Task: estimate the PBE+D3(BJ) result for W2SSe3 in Pmn21.
Answer: volume 19.3 Å³ per atom

Q: What does PBE+D3(BJ) give for GaIn2Se3 in Cm?
A: The volume is 27.8 Å³ per atom.

Task: estimate the GGA-PBEsol result for AuIn2 in Fm-3m.
Answer: volume 23.3 Å³ per atom
When it is measured, the volume is 22.91 Å³/atom (diffraction).

Task: estimate the LDA result for beta-TaNO.
Answer: volume 10.4 Å³ per atom
Experimentally, it has a volume of 10.76 Å³/atom (diffraction).

Q: What does PET-OMat-S+D3(BJ) (machine-learned potential) give for In3GaTe2Se2 in Cm?
A: The volume is 31.1 Å³ per atom.

Task: estimate the MEAM (force field) result for CuPt3 in Pmmm.
Answer: volume 14.4 Å³ per atom

Task: estimate the PET-OMat-S (machine-learned potential) result for GaTiSb in Fdd2.
Answer: volume 18.8 Å³ per atom

Task: estimate the GGA-PBE result for Al4NAs3 in I-42m.
Answer: volume 19.4 Å³ per atom